DFT results

Task: estimate the DFT-PBEsol result for NbMo3Co3 [P-6m2].
Answer: mean density of states in a window of roughly ±0.2 eV centred on EF 0.978 states/eV per atom

Q: What does r2SCAN+rVV10 give for Mn2FeNi9 [P-3m1]?
A: The volume per atom is 10.9 Å³ per atom.

Q: What does DFT-r2SCAN give for Ca2ScPd4Ge3 [P-4m2]?
A: The enthalpy of formation is -0.80 eV/atom.

Task: estimate the DFT-r2SCAN result for W2Ag4CuNi [P4/nmm].
Answer: enthalpy of formation 0.84 eV/atom

Q: What does DFT-r2SCAN give for Hf2TaV3C4 [P-3m1]?
A: The D_calc is 9.722 g/cm3, the mean distance to the closest neighbouring atom is 2.121 Å, the a is 3.124 Å, the c lattice constant is 14.93 Å and the mean bond length between the Hf site and its 3 nearest neighbours is 2.171 Å.

Task: estimate the DFT-HSE06 result for D022 trinickel aluminide.
Answer: compression modulus 193 GPa
Experimentally, Ni3Al (L1_2, Pm-3m) has a bulk modulus of 179.3 GPa.

Q: What does DFT-PBEsol give for PbTe (lead(II) telluride) [P63/mmc] (starting from the NiAs-type structure)?
A: The Voigt–Reuss–Hill shear modulus is 20.30 GPa, the Hill Young's modulus EH is 52.55 GPa, the elastic stiffness constant C11 is 54.43 GPa, the elastic stiffness constant C12 is 30.16 GPa, the elastic stiffness constant C13 is 36.62 GPa and the elastic stiffness constant C33 is 75.82 GPa.
Experimentally, PbTe (Fm-3m) has a shear modulus of 22.6 GPa and a Young's modulus of 56.9 GPa.

Q: What does rVV10 give for C6H4ClNO [P21] (-2% (100) biaxial strain)?
A: The direction-averaged hole mass mh (harmonic mean) is 2.010 m_e, the energy relative to the unstrained structure is 0.593 meV atom⁻¹ and the mean in-plane stress (negative in compression) is -0.462 GPa.

Q: What does DFT-r2SCAN give for TiSSe [I212121] (+1% uniaxial strain along [010])?
A: The direction-averaged hole mass mh (harmonic mean) is 1.010 m_e, the energy relative to the unstrained structure is 0.034 meV atom⁻¹ and the stress along the uniaxial loading direction (positive for tension) is 0.153 GPa.

Q: What does PBEsol+SOC give for Ga3Al3P4Sb2 [P3m1] (on the lattice of Ga3Al3P4As2)?
A: The theoretical band gap Eg is 0.00 eV.

Q: What does DFT-PBEsol give for AlAuB4 [P6/mmm]?
A: The volume per atom is 9.4 Å³ per atom.

Task: estimate the mBEEF result for Ca2Ti2SnO8 [C2/m] (remark: doubtful).
Answer: direction-averaged hole mass mh (harmonic mean) 2.671 m_e

Task: estimate the evGW0@PBEsol result for Cs2BaSrTe2F2 [P4mm] (at 1.5 GPa).
Answer: theoretical band gap Eg 2.53 eV

Task: estimate the DFT (LDA) result for Sc2C [P-3m1] (-2.25% biaxial strain in the (0001) plane).
Answer: mean density of states in a window of roughly ±0.2 eV centred on EF 0.848 states/eV per atom, average Fermi velocity 2.215 10⁵ m/s and mean in-plane stress (negative in compression) -6.307 GPa

Q: What does PET-MAD-S 1.6 (machine-learned potential) give for SrCa5Te6 [C2/m]?
A: The lowest zone-centre optic mode frequency (negative when imaginary) is 68.85 cm⁻¹.

Task: estimate the DFT-r2SCAN result for Y4Au3Zn [P4/mmm] (-1% (001) biaxial strain).
Answer: volume per atom 22.7 Å³ per atom

Task: estimate the LAK result for ZnIn3AsSe4 [P1] (P1 site ordering, fraction of unlike pairs = 44%).
Answer: theoretical band gap Eg 1.57 eV

Q: What does DFT-PBEsol give for HgN4H8Cl2 [C2/m]?
A: The onset of the high-absorption region (α ≥ 10/μm) is 4.234 eV, the reflectivity at 589 nm is 11.22 %, the refractive index at 589 nm is 2.008, the extinction coefficient at 589 nm is 0.000, the refractive index at 193 nm is 1.590 and the extinction coefficient at 193 nm is 0.668.

Task: estimate the SOGGA result for O (oxygen) [P42/mnm] (pressure: 6 GPa).
Answer: total magnetic moment per atom 1.00 μB per atom

Q: What does r2SCAN-L give for WRu2Ga [P4/mmm]?
A: The enthalpy of formation is -0.18 eV/atom.

Q: What does r2SCAN+rVV10 give for CO2 [Pnma]?
A: The electron band mass is 0.74 m_e.

Q: What does HSE06+D3 give for C10H6S2 [P-1]?
A: The theoretical band gap Eg is 3.31 eV.

Q: What does DFT-r2SCAN give for VMo2O8 [P-3m1]?
A: The mean density of states in a window of roughly ±0.4 eV centred on EF is 0.201 states/eV per atom, the degree of spin polarisation around EF is 98.96 % and the highest spin magnetic moment among all atomic sites is 0.897 μB.

Q: What does DFT-PBEsol give for Mg3PN3 [P63/mmc]?
A: The lowest zone-centre optic mode frequency (negative when imaginary) is -425.6 cm⁻¹.

Q: What does DFT (LDA) give for Cu2CdPbS3Te [Cm] (remark: doubtful: it includes the strain energy of another functional's geometry)?
A: The enthalpy of formation is -0.30 eV/atom.

Task: estimate the PET-OMAD-S (machine-learned potential) result for AgBi2S3Cl [P21/m].
Answer: volume per atom 22.6 Å³ per atom
In the lab, it shows a volume of 23.39 Å³/atom (diffraction).

Q: What does DFT (LDA) give for Au7Cu2In2 [C2/m]?
A: The mean density of states in a window of roughly ±0.4 eV centred on EF is 0.265 states/eV per atom.

Q: What does DFT-PBEsol give for FeCo2Ni [P4/mmm]?
A: The orbital magnetic moment μL of the most magnetic species is 0.045 μB.

Q: What does DFT (LDA) give for Hf4CB [I41md] (at the lattice parameters of Hf4CN)?
A: The mean density of states in a window of roughly ±0.4 eV centred on EF is 0.746 states/eV per atom.

Q: What does PET-OMat-S (machine-learned potential) give for MoIr3Pt4 [I4/mmm]?
A: The compression modulus is 279 GPa.

Task: estimate the DFT-PBEsol result for Mn3Ge [Pm-3m].
Answer: total magnetic moment per atom 1.25 μB per atom
Experimentally, Mn3Ge (D0_22, I4/mmm) has a saturation moment per atom of 0.23 μB (298 K, composition Mn3.4Ge).

Q: What does DFT-PBEsol give for In2Ga3Al2N7 [R3m]?
A: The theoretical lowest direct band-gap energy E_dir is 0.561 eV.